Simulation summary

monoclinic AlGaAs₂ in Cm / LDA / volume 22.3 Å³/atom
monoclinic Ga₄P₃As in Pm / WC / calculated band gap 1.07 eV [measured: GaP0.75As0.25 (alloy, F-43m): band gap 2.12 eV (300 K, indirect, single-crystal epitaxial film, optical measurement)]
Cd5MgS5Se in P31m / r2SCAN / elastic constant C13 42.71 GPa / elastic constant C33 91.24 GPa / elastic constant C44 14.99 GPa / Poisson's ratio (Hill average) 0.367 / longitudinal speed of sound in a polycrystal 4.253 km/s / transverse speed of sound in a polycrystal 1.951 km/s
PbBiO2Cl in Cmcm, -1% biaxial strain in the (100) plane / PBEsol / lattice constant a 5.640 Å / lattice constant b 12.12 Å / lattice constant c 5.513 Å / density 8.523 g/cm³ / mean distance to the nearest neighbour 2.463 Å / shortest distance from Cl to its first shell of neighbours 3.219 Å [measured: PbBiO2Cl (Cmcm): a = 5.627, b = 12.425, c = 5.575 Å (diffraction, on the paper's own axes); unstrained PbBiO2Cl (perite, Cmcm): density 8.16 g/cm³]
sudburyite (palladium antimonide) / PBEsol / formation energy -0.46 eV/atom
ScAlO3 in C2/m, -0.8% biaxial strain in the (001) plane / rigid-ion Morse (force field) / energy relative to the unstrained cell 1.528 meV/atom / mean in-plane stress, positive in tension -2.817 GPa
HfTi3Si4 in Pm, +3% uniaxial strain along [010], other dimensions held / revPBE / density of states within about 0.2 eV of the Fermi level 0.315 states/eV per atom / energy relative to the unstrained cell 10.45 meV/atom / uniaxial stress, positive in tension 6.787 GPa
orthorhombic germanium monosulfide in Pnma / rev-vdW-DF2 / volume 20.8 Å³/atom [measured: volume 20.48 Å³/atom (diffraction)]
tetragonal Tl₂SnPbI₆ in P4/mmm / PBEsol / electron effective mass 0.09 m_e
orthorhombic InAlSb₂ in Pmm2 / RPBE / formation energy 0.09 eV/atom
monoclinic Hf₃Zr₃Ti₂O₁₆ in C2, -0.5% (010) biaxial strain / PBE / energy relative to the unstrained cell 0.706 meV/atom / mean in-plane stress, positive in tension -1.755 GPa
monoclinic Ge₄Se₃Te in Pm, -2.4% (001) biaxial strain / r2SCAN+rVV10 / longest distance from Te to its first shell of neighbours 2.787 Å / strain normal to the (001) plane 1.220 %
cubic Y₃ScCu₄ in Im3̄m, -0.5% (111) biaxial strain / SevenNet-0 (machine-learned potential) / energy relative to the unstrained cell 0.325 meV/atom / mean in-plane stress, positive in tension -0.518 GPa
orthorhombic WCrO₄ in Cmmm, +1.5% strain applied along the [001] axis / PBE / density of states within about 0.4 eV of the Fermi level 0.206 states/eV per atom / largest spin moment on one atom 2.708 μB / energy relative to the unstrained cell 1.535 meV/atom / uniaxial stress, positive in tension 2.982 GPa
hexagonal NiCu₉ in P6̄m2, +1% strain applied along the [112̄0] axis / EAM (force field) / volume 11.9 Å³/atom
orthorhombic LuHf₂NbO₈ in Cmm2 / MACE-MPA-0 (machine-learned potential) / volume 12.9 Å³/atom
orthorhombic InGaPSb in Pmm2, with the lattice vectors of InGaAsSb / PET-OMAD-S (machine-learned potential) / shear modulus (Hill average) 25.37 GPa / Young's modulus (Hill average) 63.33 GPa / Poisson's ratio (Hill average) 0.248 / longitudinal speed of sound in a polycrystal 3.916 km/s / transverse speed of sound in a polycrystal 2.267 km/s / elastic Debye temperature 245.7 K
hexagonal GaB₃N₂P₂ in P6̄m2 / GFN1-xTB (tight binding) / calculated band gap 0.29 eV
MgZnO2 in Cm / r2SCAN+rVV10 / calculated band gap 2.53 eV [measured: Mg0.5Zn0.5O (alloy): band gap 4.5 eV (film, metastable solid solution)]
monoclinic SnSi₅Ge₆ in Cm, +0.5% strain applied along the [010] axis / GFN1-xTB (tight binding) (remark: doubtful: the gap is so narrow that the bands may be inverted) / electron effective mass 0.31 m_e
Ca6Mn3FeO12 in R32 / PBE+U / magnetic moment 0.23 μB/atom
hexagonal CaS (calcium sulfide) in P6₃/mmc / HSE06 / calculated smallest direct gap 4.031 eV [measured: CaS (Fm-3m): smallest direct gap 5.34 eV]
SrTiO3 in P4mm, +1.6% biaxial strain in the (001) plane, other dimensions held / PBEsol (remark: without LO-TO splitting) / highest zone-center phonon 529 cm-1 [measured: unstrained SrTiO3 (cubic perovskite, Pm-3m): highest zone-centre phonon 546 cm⁻¹ (earlier experimental reports)]
orthorhombic CrVO₄ (chromium vanadate) in Cmmm / LDA / density of states within about 0.2 eV of the Fermi level 0.417 states/eV per atom / spin polarisation near the Fermi level 72.58 % / largest spin moment on one atom 2.005 μB [measured: CrVO4 (CrVO4 type, Cmcm): ordered moment 2.1 μB (for Cr, neutron diffraction)]
wurtzite aluminum nitride in P6₃mc, shear strain of +1.12% between the [11̄00] and [0001] directions / rSCAN / calculated band gap 4.66 eV [measured: unstrained AlN (P63mc): band gap 6.02 eV]
BiRuAl2O6 in R3, at 5 GPa / WC / magnetic moment 0.10 μB/atom
monoclinic SiGe in Cm, +3% axial strain along [100] at fixed cross-section / LDA / mean distance to the nearest neighbour 2.386 Å / shortest distance from Si to its first shell of neighbours 2.343 Å / longest distance from Si to its first shell of neighbours 2.444 Å
BiTaO4 in Cmmm / PBE / electron effective mass 0.64 m_e
rhombohedral NaCrSe₂ in R3̄m, +2% (0001) biaxial strain / mBJ / largest spin moment on one atom 2.870 μB [measured: unstrained NaCrSe2 (R-3m): ordered moment 2.3 μB (for Cr, neutron diffraction)]
tetragonal MoRu in P4/mmm, with the lattice vectors of MoCu / r2SCAN / lowest optical phonon at the zone centre (negative if imaginary) 163.9 cm⁻¹
HfTiVN3 in P-3m1 / r2SCAN / density 8.912 g/cm³ / mean distance to the nearest neighbour 2.137 Å / lattice constant a 3.050 Å / lattice constant c 14.77 Å / mean distance from the V site to its 6 nearest neighbours 2.100 Å
monoclinic WMoSi₄ in P2 / PET-OMAD-S (machine-learned potential) / lowest optical phonon at the zone centre (negative if imaginary) 119.8 cm⁻¹